Calculated properties

defect chalcopyrite ZnAl<sub>2</sub>Se<sub>4</sub>, neutral aluminum vacancy (VAl) (site 1 of 2), 35-atom simulation cell by DFT-PBEsol -> total spin magnetic moment of the cell 3 Bohr magnetons, maximum local spin moment 0.535 Bohr magnetons
Te<sub>2</sub>MoO<sub>9</sub> (P-3m1, no. 164) by DFT-PBEsol -> E<sub>form</sub> -1.2 eV/atom
intermetallic Pd<sub>2</sub>Ni<sub>3</sub> (I4/mmm, no. 139) by SevenNet-l3i5 (machine-learned potential) (remark: doubtful: it relaxed to a cell whose proportions differ from the given one's by over 8%) -> V/N 13 A^3/atom
2H-WSe2 (P63/mmc), neutral Se interstitial, under +2.4% of biaxial strain in the (0001) plane, 24-atom cell, Se-rich by optB88-vdW (remark: doubtful: it includes the strain energy of another functional's geometry) -> formation enthalpy 5.5 eV
SnSi7 (Pm), neutral Si vacancy (site 5 of 14), 32-atom cell, Sn-rich by WC (remark: doubtful: it includes the strain energy of another functional's geometry) -> formation enthalpy 2.2 eV
LiCrO<sub>2</sub> (lithium chromium oxide) (C2/m, no. 12), neutral oxygen vacancy (VO), 32-atom simulation cell, with respect to the elemental phases by WC (remark: doubtful: it includes the strain energy of another functional's geometry) -> formation enthalpy 5.1 eV
tr3-CaSi<sub>2</sub> by DFT-r2SCAN -> electronic density of states near the Fermi level (within about 0.4 eV) 0.251 states/eV per atom
InS (indium sulfide) (R3m, no. 160) by revPBE+D3(BJ) -> calculated smallest valence-to-conduction band gap at the same k-point 0.752 eV; vs experimental value: InS (orthorhombic, Pnnm): smallest direct gap 2.58 eV (single crystal, 10 K, optical absorption)
alpha-Al2O3 (R-3c) by r²SCAN+D4 -> calculated smallest valence-to-conduction band gap at the same k-point 6.995 eV; vs experimental value: band gap 8.7 eV (hR10, ceramic, >99% purity)
W<sub>3</sub>GeSi<sub>5</sub> (Fmm2, no. 42), (0 1 0) surface, film 6.9 angstroms in thickness by DFT-PBE -> work function 4.3 eV
Sn3S2Se4 (Cm) by PBE+D3(BJ) -> V/N 25 A^3/atom
Sn<sub>2</sub>GeSeTe<sub>2</sub> (P3m1, no. 156), (11-20) surface, film 8.5 angstroms in thickness by WC -> electron affinity (EA) 4.0 eV
NaBiSSe (R3m, no. 160), neutral bismuth-on-selenium antisite defect (BiSe), 28-atom simulation cell, with respect to the elemental phases by MACE-MPA-0 (machine-learned potential) -> formation enthalpy 2.0 eV
intermetallic FeCu (P4/mmm, no. 123), (1 1 0) surface, film 8.7 angstroms in thickness by LDA (VWN) -> electronic density of states near the Fermi level (within about 0.2 eV) 1.015 states/eV per atom, spin polarisation in the vicinity of the Fermi level -58.78 %, maximum local spin moment 2.787 Bohr magnetons
α-quartz SiO<sub>2</sub> (P3<sub>2</sub>21, no. 154), (0001) surface, film 5.4 angstroms in thickness by DFT-PBE -> valence band maximum below the vacuum level 8.3 eV; vs experimental value: SiO2 (amorphous): ionisation energy 9.4 eV
LiNbO3-type LiOsO3 (R3c), (11-20) surface, 7.6 Å film by DFT-PBEsol -> surface energy per unit area 1.4 J/m2